First-principles data

According to r²SCAN, cubic Ni4H (Pm-3m) has a max. atomic moment of 0.91 μ_B, a volume magnetization μ_0M of 0.63 T, an absolute value of the spin polarization at E_F of 75 % and an energetic preference for ferromagnetism over the lowest-lying alternative ordering of 45 meV per magnetic atom.
At the r2SCAN+U level, orthorhombic NaMnFeO3 (C222) shows a max. atomic moment of 4.03 μ_B, a volume magnetization μ_0M of 0.00 T and an energetic preference for ferromagnetism over the lowest-lying alternative ordering of -228 meV per magnetic atom.
At the r²SCAN level, orthorhombic Ti3CoB2 (Amm2) shows a max. atomic moment of 1.52 μ_B, a volume magnetization μ_0M of 0.14 T, an absolute value of the spin polarization at E_F of 25 % and an energetic preference for ferromagnetism over the lowest-lying alternative ordering of 0.0 meV per magnetic atom.
At the r²SCAN level, trigonal CoPO4 (P3121) shows a max. atomic moment of 2.84 μ_B, a volume magnetization μ_0M of 0.00 T and an energetic preference for ferromagnetism over the lowest-lying alternative ordering of -12.7 meV per magnetic atom. In experiments on CoPO4 (Pnma), the ordered moment is 3.1 μB (for Co, neutron powder diffraction).
At the r2SCAN+rVV10 level, orthorhombic FeTiS2I2 (Imm2) shows a max. atomic moment of 3.34 μ_B, a volume magnetization μ_0M of 0.00 T and an energetic preference for ferromagnetism over the lowest-lying alternative ordering of -75.6 meV per magnetic atom.
According to r²SCAN, Hf3Fe2Ni2Si4 (Imm2) has a max. atomic moment of 1.87 μ_B, a volume magnetization μ_0M of 0.00 T, an absolute value of the spin polarization at E_F of 0.0 % and an energetic preference for ferromagnetism over the lowest-lying alternative ordering of -61.3 meV per magnetic atom.
According to r2SCAN+rVV10, tetragonal Ba5In3 (I4/mcm) has a max. atomic moment of 0.35 μ_B, a volume magnetization μ_0M of 0.02 T, an absolute value of the spin polarization at E_F of 63 % and an energetic preference for ferromagnetism over the lowest-lying alternative ordering of 68 meV per magnetic atom.
According to r2SCAN+U, tetragonal K2NiMnCl6 (P4/mmm) has a max. atomic moment of 4.40 μ_B, a volume magnetization μ_0M of 0.00 T and an energetic preference for ferromagnetism over the lowest-lying alternative ordering of -94 meV per magnetic atom.
At the r2SCAN+U+rVV10 level, Tl4Ni3Cl10 (I4/mmm) shows a max. atomic moment of 1.64 μ_B, a volume magnetization μ_0M of 0.00 T and an energetic preference for ferromagnetism over the lowest-lying alternative ordering of -124 meV per magnetic atom.
At the r2SCAN+U level, NaNiBO3 (P213) shows a max. atomic moment of 1.68 μ_B, a volume magnetization μ_0M of 0.00 T and an energetic preference for ferromagnetism over the lowest-lying alternative ordering of -46 meV per magnetic atom.
According to r²SCAN, tetragonal BaHg2CoO5 (I4/mcm) has a max. atomic moment of 2.79 μ_B, a volume magnetization μ_0M of 0.00 T, an absolute value of the spin polarization at E_F of 0.0 % and an energetic preference for ferromagnetism over the lowest-lying alternative ordering of -42 meV per magnetic atom.
At the r2SCAN+U level, cubic Cu3Mn4ThO12 (Im-3) shows a max. atomic moment of 3.12 μ_B, a volume magnetization μ_0M of 0.64 T, an absolute value of the spin polarization at E_F of 100 % and an energetic preference for ferromagnetism over the lowest-lying alternative ordering of -56 meV per magnetic atom. Experiment gives it a saturation moment per atom of 0.45 μB.